Ti4W [R-3m]; PET-OMat-S (machine-learned potential) (remark: without LO-TO splitting); top optical phonon: 229 cm-1
CaZrHf2O7 [C2], +2% equibiaxial strain in (001), other strain components zero; DFT-PBEsol (remark: without LO-TO splitting); top optical phonon: 803 cm-1
CuRh2Pt [I4/mmm]; DFT-PBEsol (remark: without LO-TO splitting); top optical phonon: 243 cm-1
Mg2Pd3Sb [P-3m1], (0001) plane strained biaxially by +1.2%; DFT-r2SCAN (remark: without LO-TO splitting); top optical phonon: 259 cm-1
ZrTiTe4 [P2/m], [001] axis strained uniaxially by -1%; rVV10 (remark: without LO-TO splitting); top optical phonon: 231 cm-1
MoNb2Ru3 [P4/mmm]; PET-OMat-S (machine-learned potential) (remark: without LO-TO splitting); top optical phonon: 194 cm-1
Se4O9 [R-3], -3% biaxial strain in the (0001) plane, other dimensions held; rVV10 (remark: without LO-TO splitting); top optical phonon: 705 cm-1
Ga3Al2BAs6 [P3m1], (0001) plane strained biaxially by +0.8%; DFT-HSE06 (remark: without LO-TO splitting); top optical phonon: 653 cm-1
ScPd2InGa2 [P-3m1]; DFT-PBEsol (remark: without LO-TO splitting); top optical phonon: 241 cm-1
Li2SOH2 [Pmn2_1]; B3LYP (remark: without LO-TO splitting); top optical phonon: 3754 cm-1
wurtzite BAs, at a pressure of 12 GPa; DFT-r2SCAN (remark: without LO-TO splitting); top optical phonon: 774 cm-1; vs experiment: BAs (zinc blende, F-43m) at ambient pressure: highest zone-centre phonon = 698 cm⁻¹ (single crystal, 294 K, Raman spectroscopy)
LiMn3S4F2 [P-3m1], +2% strain along the [11-20] axis, no transverse cell relaxation; rVV10 (remark: without LO-TO splitting); top optical phonon: 339 cm-1
BiRhF6 [R-3]; DFT-PBEsol (remark: without LO-TO splitting); top optical phonon: 553 cm-1
AuSbS2 [Pm]; rev-vdW-DF2 (remark: without LO-TO splitting); top optical phonon: 351 cm-1
FrFeF6 [R-3m]; DFT-r2SCAN (remark: without LO-TO splitting); top optical phonon: 681 cm-1
Sc2Se3 [P2_1/m]; DFT-PBEsol (remark: without LO-TO splitting); top optical phonon: 308 cm-1